First-principles data

When unstrained SrMoO4 (I41/a) is measured, the volume is 14.64 Å³/atom (298 K, diffraction). At the PET-MAD-S 1.6 (machine-learned potential) level, tetragonal strontium molybdate (+3% uniaxial strain parallel to [001]) shows a mean atomic volume of 14.8 Å³/atom.
According to PET-OMat-S (machine-learned potential), tetragonal WMo2HfN2 (space group #99) has a G_VRH of 136.2 GPa, a Hill-averaged Young's modulus of 350.7 GPa, a C11 of 428.3 GPa, a C12 of 229.1 GPa, a C13 of 171.5 GPa and a C33 of 479.6 GPa.
According to r²SCAN, rhombohedral ordered Y3Sc0.5Al0.5N4 (space group #166) has a conduction-band effective mass of 0.26 m_e.
At the r²SCAN+rVV10 level, tetragonal FeRbBr4 (space group #123) shows a highest spin magnetic moment among all atomic sites of 3.786 μB.
According to PET-MAD-S 1.6 (machine-learned potential), monoclinic ordered Ta0.5Nb0.5Mo (space group #10) has a mean atomic volume of 16.8 Å³/atom.
According to PET-OMAD-S+D3(BJ) (machine-learned potential), Ga2TeSe (space group P-3m1) (+3.6% biaxial strain in the (0001) plane) (remark: without LO-TO splitting) has a top zone-centre optical mode of 282 1/cm.
At the r²SCAN level, rhombohedral MoMnTaP3 (space group #146) shows a density of electronic states g(E) within roughly 0.2 eV on either side of the Fermi level of 0.473 states/eV per atom, a spin polarisation in the vicinity of the Fermi level of 51.36 % and a highest spin magnetic moment among all atomic sites of 2.991 μB.
When SiO2 (P42/mnm) is measured, the bulk modulus is 316 GPa (stishovite, adiabatic). According to MACE-MPA-0 (machine-learned potential), rutile-type silicon dioxide has a bulk modulus B_0 of 281 GPa.
At the r²SCAN level, a 2D sheet of SnBa5O6 (remark: doubtful) shows an electron affinity χ of 0.61 eV.
Experimentally, Pb0.5Sn0.5Te (alloy, cubic rocksalt, Fm-3m) has a highest zone-centre phonon of 29.04 cm⁻¹ (5 K, inelastic neutron scattering). At the r²SCAN level, rhombohedral SnPbTe2 (space group #166) (remark: without LO-TO splitting) shows a top zone-centre optical mode of 109 1/cm.
At the GGA-PBE level, ZrTi3O8 (space group C222) (+3% biaxial strain in the (010) plane) shows a maximum first-shell bond length around zirconium of 2.101 Å and a lattice strain Δd/d_0 of the (010) planes of -3.777 %.
At the LDA level, monoclinic WAs2O7 (space group #14) (biaxial ε_∥ = +0.8%, (010) plane) shows a mean atomic volume of 13.7 Å³/atom.
At the GGA-PBE level, tetragonal bismuth manganite (space group #99) (remark: doubtful: it includes the strain energy of another functional's geometry) shows a formation energy from the elements of -1.29 eV/atom.
At the GGA-PBEsol level, monoclinic WGeSi (space group #8) shows a mean atomic volume of 14.2 Å³/atom.
According to GGA-PBEsol, orthorhombic AuRbSe (space group #63) has a static ε_r of 8.8.
At the LDA level, cubic AlOs2Mo (space group #225) shows a C44 of 145.9 GPa, a ν_H of 0.326, a polycrystalline longitudinal sound velocity of 5.670 km s⁻¹, a transverse wave speed c_T in a polycrystalline solid of 2.881 km s⁻¹ and a Debye characteristic temperature from elastic data of 398.8 K.
According to rSCAN, orthorhombic Ti3NbSi8 (space group #25) (remark: doubtful: the average over energy may be far from the value at the Fermi level itself, and can even change the other way) has a density of electronic states g(E) within roughly 0.4 eV on either side of the Fermi level of 0.299 states/eV per atom.
Experiment gives unstrained FeZr2 (I4/mcm) a band gap of 0 eV (a metal, no gap). At the LDA level, C16 FeZr2 (+1% uniaxial strain parallel to [100]) shows a theoretical band-gap energy of 0.00 eV.
According to GLLB-SC, trigonal ordered Sn0.2Si0.8C (space group #156) (+1% uniaxial strain parallel to [0001]) has a theoretical lowest direct bandgap of 3.185 eV.
As measured, MgS (Fm-3m) has an electronic permittivity of 5.11 (rock-salt). According to r²SCAN, niningerite (magnesium sulphide) has a mean high-frequency relative permittivity of 4.899.
At the PET-MAD-S 1.6+D3(BJ) (machine-learned potential) level, rhombohedral ordered InP0.375As0.625 (space group #160) (remark: without LO-TO splitting) shows a top zone-centre optical mode of 327 1/cm.
According to HSEsol, a 2D sheet of SbVSe4 (ΔL/L_0 = +1.6% along the in-plane direction orthogonal to a shortest lattice vector, other dimensions clamped) (remark: doubtful: this k-mesh is coarse for a metal) has a vacuum work function of 5.91 eV.
At the GGA-PBEsol level, Sc3C2I (space group P-3m1) shows a bulk modulus B_0 of 102 GPa.
At the vdW-DF-C09 level, WTe2 (space group Pmn21) (-2% uniaxial strain along [010]) shows a density of electronic states g(E) within roughly 0.4 eV on either side of the Fermi level of 0.247 states/eV per atom.